Computed values

F₆KNaNi (F4̄3m, no. 216)
functional: GGA-PBE
heat of formation: -2.15 eV/atom

CdMg3SeTe3 (Pmm2), Ga substituting for Mg (next to 1 Se and 3 Te), 1 in 12
functional: GGA-PBEsol
remark: doubtful
total magnetic moment per cell: 0.498 μ_B
largest local magnetic moment (spin contribution): 0.116 μ_B

half-Heusler NiSbSc(110) slab, 6.4-Å-thick slab
functional: r2SCAN meta-GGA
surface energy per unit area: 1.52 J m⁻²

GeSn (Pmma, no. 51)
functional: PET-OMat-S (machine-learned potential)
heat of formation: 0.06 eV/atom

CoNi₂Si₆(100) slab (I4/mmm, no. 139), 3.8-Å-thick slab
functional: GGA-PBEsol
mean nearest-neighbour distance: 2.282 angstrom
z_max − z_min of the slab's atomic positions: 2.042 angstrom
minimum atomic pair distance r_min: 2.260 angstrom

alpha-quartz silicon(IV) oxide(0001) slab (P3₂21, no. 154), 5.4-Å-thick slab
functional: r²SCAN0+D4
calculated minimum direct band gap: 6.547 eV
measured: bulk SiO2 (P42/mnm): optical gap 8.75 eV (single crystal, 290 K, optical absorption threshold)

vacancy-ordered double perovskite cesium chlorostannate(111) slab, 12.4-Å-thick slab
functional: HSE06@PBE
electron affinity: 3.80 eV

MgO₂Sr(001) slab (Pnma, no. 62), 10.8-Å-thick slab
functional: rigid-ion Morse (force field)
surface energy per unit area: 1.12 J m⁻²

PdSe₂ (palladium diselenide) (Pbca, no. 61)
functional: r²SCAN+rVV10
a-axis length: 6.204 angstrom
lattice parameter b: 6.206 angstrom
c-axis lattice parameter: 6.205 angstrom
measured: a = 5.741, b = 5.866, c = 7.691 Å (powder, on the paper's own axes)

In₂SeTe (P6₃mc, no. 186), freestanding sheet, 2-layer slab
functional: HSE06 hybrid DFT
calculated minimum direct band gap: 1.547 eV

alpha-gallium sesquioxide(0001) slab (R3̄c, no. 167), 4.5-Å-thick slab
functional: HSE06@PBE
calculated E_g: 4.11 eV
measured: bulk Ga2O3 (α, corundum, R-3c): band gap 5.1 eV

AlGaP₂(112̄0) slab (P3m1, no. 156), 5.8-Å-thick slab
functional: PET-OMat-S (machine-learned potential)
surface energy per unit area: 0.78 J m⁻²